| Crystal | Space group | System | Functional | Remark | Result | measured |
|---|---|---|---|---|---|---|
| Hf3ZrN4 | Cm | - | SevenNet-l3i5 (machine-learned potential) | - | average volume per atom 12 Å3/atom | - |
| Al2IrFe | Fm-3m, #225 | zinc incorporated on the aluminum sublattice (ZnAl), x_Zn = 12.5% | GGA-PBEsol | doubtful | density of states within about 0.4 eV of the Fermi energy 0.718 states/eV per atom; spin polarisation near the Fermi level -50.99 % | - |
| ScGaO3 | Cm, #8 | neutral vacant oxygen site (VO) (next to 1 Ga and 3 Sc), 30-atom cell, μ_i = μ_i(pure element) | r²SCAN | - | E_form 6.1 eV | - |
| AlSc2GaO6 | R3, #146 | - | GGA-PBEsol | - | average volume per atom 10 Å3/atom | - |
| zinc-blende ZnS (110) surface | - | t_film = 7.7 Å | revPBE+D3 | - | ionization energy 6.0 eV | ionisation energy = 7.5 eV ((110) face, photoemission) |
| Ga4TeSe3 | P2/m, #10 | - | r2SCAN+D3(BJ) | doubtful | electron band mass 0.21 m0 | - |
| RuCuAl2 | P4/mmm | (110) surface, 4.3 Å film | LDA | doubtful | density of states at the Fermi energy 0.640 states/eV per atom | - |
| CdLa2Si | Amm2, #38 | - | PBE+D3(BJ) | - | theoretical electronic band gap 0.0 eV | - |